Simulation summary

HgAg2I4 (P-4m2) was studied in HSE06, where its calculated band-gap energy equals 2.05 eV. Measurements on HgAg2I4 (I-4) find a band gap of 2.45 eV (nanostructure, diffuse reflectance). Within r²SCAN, Al4Ni2Li (P4/mmm) is found to have a calculated band-gap energy of 0.00 eV. Within HSE06, InI (Pm-3m) is found to have a calculated band-gap energy of 1.17 eV. Within r²SCAN, Bi2ReZr3Hf3 (Ama2) is found to have a calculated band-gap energy of 0.00 eV. InBi2Se4I (R3m) was studied in r²SCAN, where its calculated band-gap energy equals 0.91 eV. SnAlBa (P-6m2) was studied in r2SCAN+rVV10, where its calculated band-gap energy equals 0.00 eV. Within r²SCAN, PdKRbO2 (Imm2) is found to have a calculated band-gap energy of 1.67 eV. Within HSE06, BiI3-type VBr3 is found to have a calculated band-gap energy of 2.48 eV.